First-principles data

NiCr2SnO6 (nickel chromium tin oxide) [R3, #146], under biaxial strain of +0.75% in the (11-20) plane by SevenNet-l3i5 (machine-learned potential) → energy relative to the unstrained cell 0.988 meV/atom, mean in-plane stress, positive in tension 1.936 GPa
KNbO3 [Pm-3m], at 4 GPa by HSE06 hybrid DFT (remark: doubtful) → hole mass (harmonic mean over directions) 1.361 m_e
ordered Sc0.5In0.25Al0.25N [P4mm, #99] by HSE06 hybrid DFT → volume 11.0 Å³ per atom
Se2Si [P-3m1, #164], under biaxial strain of +1.5% in the (0001) plane by PBEsol+D3(BJ) → theoretical band gap 0.55 eV [observed: unstrained Se2Si (phase not stated): band gap 2.4 eV]
AtI7Zn4 [Cm, #8] by HSE06 hybrid DFT (remark: doubtful: it includes the strain energy of another functional's geometry) → energy of formation -0.69 eV per atom
Ta3ZnN (tantalum zinc nitride) [Cmcm, #63] by MACE-MPA-0 (machine-learned potential) → energy of formation -0.53 eV per atom
NiPt3S4 (nickel platinum sulfide) [Fmmm, #69] by AM05 (remark: doubtful: it includes the strain energy of another functional's geometry) → energy of formation -0.32 eV per atom
intermetallic Mg4TbNi4Al4 [I4/mmm, #139] by DFT (PBE) → volume 15.9 Å³ per atom
Mn2NiGaN [P4/mmm] by DFT (PBEsol) → bulk modulus 220 GPa
TiRhCoGe (titanium rhodium cobalt germanide) [R3m, #160] by PBEsol+DMFT → largest lasting moment of a d shell in the paramagnet 0.978 μB, largest instantaneous moment of a d shell 1.560 μB
La2SbSe [Fd-3m, #227] by TM (remark: doubtful: it includes the strain energy of another functional's geometry) → energy of formation -1.70 eV per atom
intermetallic Ru2CuAl [P2/m, #10] by MACE-MPA-0 (machine-learned potential) → bulk modulus 202 GPa
CuGaO6Si2 [R3, #146], pressure: 10 GPa by HSE06 hybrid DFT → volume 8.5 Å³ per atom
intermetallic Sc3CoIn [P63/mmc, #194], -2.4% [1-100] uniaxial strain by r2SCAN-L → density of states within about 0.2 eV of the Fermi level 0.931 states/eV per atom
intermetallic IrCo2Pd2 [P4/n, #85] by r2SCAN meta-GGA → density of states within about 0.4 eV of the Fermi level 0.904 states/eV per atom, spin polarisation near the Fermi level -37.89 %, largest spin moment on one atom 2.116 μB
chalcopyrite AgAlS2 [I-42d, #122] by AM05 → energy relative to the Ama2 structure -101.0 meV/atom
Sc4Ni6SiGe [P-3m1], +0.8% uniaxial strain along [11-20] by r2SCAN meta-GGA → volume 13.9 Å³ per atom
Ta3NbO10 [Cm] by DD-PBE0 → theoretical band gap 3.39 eV
Hf3Nb3Pt2 [Pmm2], -3% uniaxial strain along [010] by r2SCAN meta-GGA → density of states within about 0.2 eV of the Fermi level 0.567 states/eV per atom, energy relative to the unstrained cell 16.36 meV/atom, uniaxial stress, positive in tension -9.821 GPa
AgC6F5 [Cmcm], +2.25% shear strain between [001] and [100] by GLLB-SC → hole mass (harmonic mean over directions) 1.209 m_e
HfVPb3S10 (hafnium vanadium lead sulfide) [P3m1, #156], same cell size and shape as HfVSn3S10 by rev-vdW-DF2 → net moment 0.07 μB per atom
Rb2AgBr7 (rubidium silver bromide) [I4/mmm, #139] by MS-PBEl → hole mass (harmonic mean over directions) 0.607 m_e
Sr2RuCuZn6 [C2/m] by WC → density of states within about 0.2 eV of the Fermi level 0.457 states/eV per atom
Li2SrGeS3Se [Cm], on the lattice of Li2BaGeS3Se by B1WC → theoretical smallest direct gap 3.081 eV
TaS2 (tantalum sulfide) [R-3m, #166], pressure: 1.5 GPa by r2SCAN+D3(BJ) → density of states within about 0.2 eV of the Fermi level 0.492 states/eV per atom
K2CdCl4 (potassium cadmium chloride) [C2/m, #12] by MS1 → theoretical smallest direct gap 4.580 eV
RbLi3S2 [C2/m], +2.25% biaxial strain in the (100) plane by HSE06 hybrid DFT → longest distance from Li to its first shell of neighbours 2.837 Å, strain normal to the (100) plane -1.574 %
RbFeCl3 (rubidium iron chloride) [Pm-3m, #221], -1.5% [001] uniaxial strain by PBEsol+SOC → largest spin moment on one atom 3.293 μB, largest orbital moment on one atom, in size 0.242 μB [observed: unstrained RbFeCl3 (P63/mmc): ordered moment 2 μB (for Fe, 1.6 K, neutron powder diffraction)]
BrCl2Cs [P63/mmc, #194], under biaxial strain of +3% in the (0001) plane, other dimensions fixed by r2SCAN meta-GGA (remark: doubtful) → hole mass (harmonic mean over directions) 2.599 m_e
BaBi2Al2O7 (barium bismuth aluminum oxide) [R32, #155], -2% [0001] uniaxial strain by M06-2X → theoretical band gap 7.35 eV
PbZrO3 (lead zirconium oxide) [P21/m, #11], +2.4% uniaxial deformation along [010], cell otherwise fixed by mBJ → theoretical smallest direct gap 4.070 eV
MgCu2I4 (magnesium copper iodide) [I-42m, #121] by HSE06 hybrid DFT → energy of formation -0.78 eV per atom